Computed values

[GW (G0W0 from PBE)] InGaN2 (P3m1): theoretical smallest direct gap = 0.770 eV [measured: In0.5Ga0.5N (alloy, wurtzite, P63mc): band gap 1.75 eV (film, 295 K, optical absorption)]